AgRuTe4 (silver ruthenium telluride) (P2/m, No. 10) by r2SCAN -> bulk modulus 36 GPa
ordered InAs0.5P0.5 (P-4m2, No. 115), F interstitial defect by a hydrogen-like model (on r2SCAN+rVV10's band mass) (remark: a hydrogen-like estimate) -> defect's acceptor level, above the valence-band top 0.02 eV, defect's deepest level, from the nearer band edge 0.02 eV
MnGa2 intermetallic (P4/mmm, No. 123) by PBEsol (remark: the magnetic order is undecided) -> net magnetic moment 0.4 μB per atom
monoclinic HfO2 (P21/c, No. 14) by evGW0 from r2SCAN -> least direct gap by evGW0 6.53 eV [measured: smallest direct gap 5.61 eV (monoclinic, powder, 300 K, diffuse reflectance)]
BaCa2O3 (barium calcium oxide) (P-3m1, No. 164) by r2SCAN, of the electrons alone, at long wavelengths -> birefringence 0.000, refractive index 1.942
Tl2Cu2GeTe4 (Fmm2) by r2SCAN -> volume 28 Å³ per atom
InGa7Si8O28 (P1) by r2SCAN -> bulk modulus 118 GPa
Sc2NbB6 (P6/mmm), (21-31) surface by r2SCAN -> surface energy 3.1 J/m²
SrZr7Ta8C16 (strontium zirconium tantalum carbide) (P-1, No. 2) by r2SCAN -> bulk modulus 265 GPa
Ca4HfN4 (calcium hafnium nitride) (P-1, No. 2) by HSE06 with spin-orbit coupling where it matters, averaged at 300 K, over all directions -> mean hole mass in HSE06 2.56 mₑ
rock salt HfN(100) surface (Fm-3m, No. 225) by r2SCAN (remark: on (100), O next to Hf, H to N) -> energy of H2O's fragments side by side in r2SCAN -0.80 eV
ZnIn2TeS3 (Pm) by r2SCAN+rVV10 -> shear modulus 18 GPa, Young's modulus 47 GPa
GdInO3 (gadolinium indium oxide) (P63/mmc, No. 194), face: (1 0 10) by r2SCAN -> mean surface energy of the equilibrium shape 1.31 J/m², flatness of the equilibrium shape 1, elongation of the equilibrium shape 1.34, formation energy of a 5 nm particle -2.622 eV per atom
MgCdSe2 (P-4m2), gap: HSE06, wavelength: 589, thickness: 500 by r2SCAN with independent particles and HSE06's gap, at long wavelengths -> long-wave refractive index by independent particles 2.26, long-wave birefringence by independent particles 0.002
La8V7MoO32 (lanthanum vanadium molybdenum oxide) (P1, No. 1), (100) face by r2SCAN (remark: may be polar) -> surface energy 0.6 J/m²
Ba2VO4 (barium vanadium oxide) (P21/c, No. 14) by r2SCAN+U (remark: the magnetic order is undecided) -> net magnetic moment 0.1 μB per atom